Computed values

Task: estimate the PBE+U result for CoNiO4Zn2 (space group C2/m, monoclinic).
Answer: net magnetization 0.00 μB per atom

Q: What does optB88-vdW give for InGaPSb (space group Pmm2) (-0.8% biaxial strain in the (010) plane)?
A: The calculated bandgap is 0.00 eV.

Q: What does RPBE+D3 give for wurtzite CdTe (space group P63mc)?
A: The V/N is 35.8 Å^3/atom.
As measured, CdTe (F-43m) has a volume of 34.01 Å³/atom (diffraction).

Q: What does SevenNet-0 (machine-learned potential) give for Pb3Th (space group Pm-3m, cubic)?
A: The V/N is 29.9 Å^3/atom.
When it is measured, the volume is 28.61 Å³/atom (diffraction).

Task: estimate the DFT (PBE) result for CoIn3 (space group P42/mnm, tetragonal).
Answer: formation energy -0.03 eV/atom

Task: estimate the PBE+D3(BJ) result for wurtzite-derived beta-CuGaO2.
Answer: E − E(P3m1) -141.3 meV/atom

Q: What does DFT (r2SCAN) give for BaCaZrTiO6 (space group F-43m) (on the lattice of SrCaZrTiO6)?
A: The calculated min. direct gap is 2.900 eV.

Q: What does DFT (PBE) give for CuNb (space group R-3m, rhombohedral)?
A: The electronic DOS in a window of about ±0.2 eV centered on the Fermi energy is 0.900 states/eV per atom and the average electron speed at the Fermi level is 5.215 10⁵ m/s.

Q: What does DFT (PBEsol) give for Cl6K2Mo (space group Fm-3m, cubic)?
A: The mass density is 2.791 g/cm^3, the mean nearest-neighbour (NN) spacing is 2.604 angstrom, the unit-cell parameter a is 9.728 angstrom and the ⟨d⟩ from the Mo site to its 6 NNs is 2.365 angstrom.
In the lab, Cl6K2Mo (Fm-3m) shows a = 9.85 Å (K2PtCl6 type).

Task: estimate the PET-OMAD-S (machine-learned potential) result for ordered HgS0.25Se0.75 (space group P3m1, trigonal) (+2.4% biaxial (0001) strain at constant perpendicular cell length).
Answer: energy relative to the unstrained structure 11.02 meV/atom and mean in-plane stress σ∥ (positive = tensile) 2.484 GPa

Task: estimate the PBE0 result for LiCoF4 (space group P21/c) (remark: not the ground state).
Answer: calculated bandgap 4.74 eV

Q: What does Stillinger-Weber (force field) give for CdS (space group R3m, rhombohedral) (initial space group R3m, form 2)?
A: The energy relative to the R3m (form 1) phase is 0.00 meV/atom.

Task: estimate the PBE+D3(BJ) result for ScSe2TaTe2 (space group P-6m2, hexagonal).
Answer: mass density 7.132 g/cm^3, mean nearest-neighbour (NN) spacing 2.734 angstrom, unit-cell parameter a 3.742 angstrom, length of lattice vector c 12.27 angstrom and ⟨d⟩ from the Ta site to its 6 NNs 2.810 angstrom

Task: estimate the PBE+U result for BaLuMn4O7 (space group Cc).
Answer: largest single-site spin moment (m_max) 4.510 μB

Task: estimate the PBE0@PBE result for WTeMoO9 (space group P3m1) (+4.5% shear strain between [0001] and [1-100]).
Answer: calculated bandgap 3.89 eV

Task: estimate the DFT (PBEsol) result for TaNbSe8 (space group P422).
Answer: second-order elastic constant C33 136.6 GPa and second-order elastic constant C44 26.78 GPa